Computed values

Q: What does DFT (LDA) give for the (100) face of Ti2CSi (No. 44) (4.4 Å film)?
A: The calculated electronic band gap is 0.0 eV.

Q: What does HSE06@PBE give for a two-dimensional structure of γ-gallium selenide (No. 160) (1 layer)?
A: The calculated minimum vertical band gap is 2.937 eV.
Experiment gives GaSe (R3m) a band gap of 2.3 eV (film, doped, 3 layers, 77 K, Scanning tunnelling spectroscopy).

Q: What does rev-vdW-DF2 give for S at the Te position in WMoSe2Te2 (No. 187) (1 in 8)?
A: The length of lattice vector a is 3.387 Å, the lattice constant c is 13.60 Å, the average distance from the dopant site to its 3 nearest neighbors is 2.404 Å and the change in cell volume per atom is -1.528 %.

Task: estimate the HSE06@PBE result for the (110) face of anatase hafnia (No. 141) (4.2 Å film).
Answer: calculated electronic band gap 4.4 eV
Measurements on bulk HfO2 (P21/c) find a band gap of 5.9 eV.

Task: estimate the DFT (PBE) result for ScAlAs2 (No. 166).
Answer: length of lattice vector a 3.806 Å and lattice constant c 18.83 Å

Task: estimate the DFT (r2SCAN) result for Sb at the Mo position (site 2 of 2) in W2MoN3 (No. 156) (1 in 8).
Answer: density of states N(E) averaged over approximately EF ± 0.4 eV 0.549 states/eV per atom

Task: estimate the DFT (PBEsol) result for the (010) face of NaLiAl2O4 (No. 12) (4.3 Å film).
Answer: electron affinity χ 2.5 eV

Task: estimate the DFT (r2SCAN) result for Ba2YCu3O8 (No. 123).
Answer: length of lattice vector a 3.884 Å and lattice constant c 11.42 Å

Q: What does DFT (PBE) give for ReWS3Se (P3m1) (remark: doubtful: it includes the strain energy of another functional's geometry)?
A: The mixing energy relative to W2S3Se and Re2S3Se in the P3m1 structure is 16.24 meV per atom.

Q: What does r2SCAN+D3(BJ) give for NbMo3S4Se4 (No. 6)?
A: The length of lattice vector a is 5.674 Å, the unit-cell parameter b is 3.278 Å, the lattice constant c is 12.60 Å and the ∠(a, c) of the conventional cell is 90.87 °.

Task: estimate the DFT (PBE) result for ordered Sn0.125Ge0.875 (No. 215).
Answer: atomic volume 25 Å³/atom

Task: estimate the DFT (PBEsol) result for the (11-20) face of BaHfO2 (No. 160) (3.7 Å film).
Answer: γ_surf 0.2 J/m2

Task: estimate the PET-MAD-S 1.6 (machine-learned potential) result for Cd at the Ga position in ordered Ga0.5Al0.5Sb (No. 160) (1 in 7).
Answer: substitution energy 0.4 eV

Q: What does DFT (PBE) give for Ga at the Ge position in GeSi2C2Sn (No. 156) (11.1% Ga)?
A: The length of lattice vector a is 3.519 Å, the lattice constant c is 8.840 Å, the average distance from the dopant site to its 3 nearest neighbors is 2.304 Å and the change in cell volume per atom is -0.018 %.

Q: What does TPSS give for the neutral Na vacancy (next to 4 Bi and 4 Na) in cubic sodium bismuthide (32-atom cell, Bi-rich) (remark: doubtful: it includes the strain energy of another functional's geometry)?
A: The ΔEf is 0.2 eV.

Q: What does LAK give for Ge substituting for In (next to 4 P) in In2Ga2P3As (R3m) (1 in 8) (remark: doubtful: it includes the strain energy of another functional's geometry)?
A: The substitution energy is 1.6 eV.

Task: estimate the DFT (r2SCAN) result for wurtzite indium nitride (remark: doubtful: the gap is so narrow that the bands may be crossed or inverted).
Answer: calculated minimum vertical band gap 0.079 eV
When it is measured, the band gap is 0.7 eV (wurtzite, 298 K, approximate).

Q: What does revPBE give for the (100) face of Pd2GaSb (No. 31) (5.6 Å film)?
A: The workfunction is 4.3 eV.

Q: What does r2SCAN+D4 give for a two-dimensional structure of aluminium chloride (No. 12) (3 layers)?
A: The cleaving energy is 0.2 J/m2.

Q: What does DFT (PBEsol) give for GaSc2InO6 (No. 146)?
A: The elastic stiffness c44 is 73.00 GPa, the frequency of the highest optical mode at Γ in the computed cell is 633.4 cm^-1, the mixing energy relative to GaIn3O6 and GaSc3O6 in the R3 structure is 13.99 meV per atom, the ν_VRH is 0.325, the longitudinal sound velocity vl (polycrystalline) is 7.260 km/s and the transverse elastic wave velocity in the polycrystal is 3.700 km/s.

Q: What does DFT (r2SCAN) give for the (11-20) face of Zr2CSn MAX phase (No. 194) (6.8 Å film)?
A: The workfunction is 3.3 eV.

Task: estimate the revTPSS result for the (001) face of rock salt lead(II) sulfide (9.0 Å film).
Answer: valence band maximum below the vacuum level 4.5 eV
Measurements on PbS (Fm-3m) find an ionisation energy of 5 eV (photoemission threshold).

Q: What does DFT (PBEsol) give for Au9Cd3Sn2Pb (R3)?
A: The atomic volume is 21 Å³/atom.

Task: estimate the DFT (PBEsol) result for Ga2PN (P-4m2).
Answer: mixing energy relative to GaP and GaN in the F-43m structure 233.2 meV per atom